DFT results

compound & symmetry & system & functional & remark & result & experiment \\
\hline
chalcopyrite AgAlSe$_2$ & - & +1.5% biaxial strain parallel to (110) & HSE06@PBE & - & computed bandgap energy 2.06 eV & unstrained AgAlSe2 (I-42d): band gap = 2.55 eV \\
SrZn$_2$Sb$_2$ & No. 164 & uniaxial strain ∥ [11$\bar{2}$0]: +3% & DFT (r2SCAN) & doubtful & density of states within about 0.2 eV of the Fermi energy 0.027 states/eV per atom & - \\
Mn$_2$FeCo & No. 47 & +1.5% biaxial strain parallel to (001) & DFT (LDA) & - & longest Fe–neighbour distance in the first coordination sphere 2.782 Å; ε$_⊥$ (normal to the (001) plane) -1.135 % & - \\
In2GaAlO6 & R3 & +1.6% biaxial strain in the (0001) plane, other dimensions held & MACE-MPA-0 (machine-learned potential) & - & strain-induced change in total energy 8.009 meV atom⁻¹; mean in-plane normal stress in the tension-positive convention 6.897 GPa & - \\
Mg$_2$Fe$_9$ZnO$_{16}$ & No. 21 & - & DFT (r2SCAN) & - & maximum site-projected spin moment 4.100 μ_B & - \\
GdYTe$_2$ & No. 187 & +2.4% biaxial strain in (11$\bar{2}$0), no Poisson relaxation & DFT-PBEsol & - & magnetic moment per atom 2.11 Bohr magnetons per atom & - \\
PbSiF$_6$ & No. 148 & -1% biaxial strain parallel to (10$\bar{1}$0) & HSE06@PBE & - & computed direct gap E$_g$,dir 7.339 eV & - \\
HgMgS2 & P3m1 & - & rSCAN & - & formation enthalpy -0.96 eV atom⁻¹ & - \\
Be2ZnCd3O6 & P1 & - & DFT-PBEsol & doubtful & direction-averaged hole mass m$_h$ (harmonic mean) 0.456 m_0 & - \\
ZrIr & No. 221 & - & rVV10 & - & cell volume per atom 18.6 Å3/atom & volume = 18.26 Å³/atom (diffraction) \\
ScGa$_3$O$_6$ & No. 8 & - & mBJ & - & conduction-band effective mass 0.40 m_0 & - \\
PbGe$_2$Se$_3$ & No. 164 & -0.8% biaxial strain parallel to (0001) & DFT-PBE & - & strain-induced change in total energy 0.971 meV atom⁻¹; mean in-plane normal stress in the tension-positive convention -0.731 GPa & - \\
Mo$_2$IrCu & No. 25 & at 8 gigapascals & DFT (LDA) & - & cell volume per atom 13.4 Å3/atom & - \\
LiTaO$_3$ & No. 167 & +4.5% biaxial strain parallel to (0001) & DFT-PBEsol & - & computed bandgap energy 2.96 eV & unstrained LiTaO3 (R3c): band gap = 4.6 eV \\
In$_6$AlGaS$_8$ & No. 38 & +2.4% biaxial strain parallel to (010) & GLLB-SC & - & computed direct gap E$_g$,dir 1.814 eV & - \\
MgSnO$_2$ & No. 99 & - & DFT (LDA) & - & cell volume per atom 16.5 Å3/atom & - \\
Fe$_2$Ni & No. 139 & +1.6% biaxial strain parallel to (001) & DFT-PBE & - & cell volume per atom 11.6 Å3/atom & - \\
MnTiO$_3$-II & - & -2.25% biaxial strain parallel to (0001) & MACE-MPA-0 (machine-learned potential) & - & strain-induced change in total energy 12.07 meV atom⁻¹; mean in-plane normal stress in the tension-positive convention -7.527 GPa & - \\
cubic perovskite CsPbBr$_3$ & - & - & DFT (LDA) & - & C44 3.83 GPa; Poisson's ratio (Hill) 0.333; speed of sound (longitudinal, polycrystalline) 2.752 km s⁻¹; polycrystalline transverse sound velocity 1.376 km s⁻¹; Debye temperature derived from elastic moduli 136.5 K & C44 = 2.45 GPa (at 420 K, by inelastic neutron scattering, on a single crystal) \\
wurtzite ZnO & P63mc & - & revPBE & - & computed direct gap E$_g$,dir 0.763 eV & band gap = 3.37 eV (wurtzite) \\
GaSe & - & 2D slab & DFT-PBEsol & - & direction-averaged hole mass m$_h$ (harmonic mean) 3.221 m_0 & - \\
MgTe & Fm-3m & - & GW (G0W0 from PBE) & - & computed bandgap energy 1.18 eV & MgTe (phase not stated): band gap = 3.6 eV \\
CdGe2SiS5 & Cm & - & PET-OMat-S (machine-learned potential) & without LO-TO splitting & highest phonon wavenumber at q = 0 (without LO–TO splitting) 491 cm⁻¹ & - \\
monoclinic Li$_2$MnO$_3$ & - & +3% biaxial strain parallel to (001) & DFT-PBEsol & - & maximum site-projected spin moment 2.590 μ_B & unstrained Li2MnO3 (C2/m): ordered moment = 2.296 μB (single crystal, for Mn, 10 K, single-crystal neutron diffraction) \\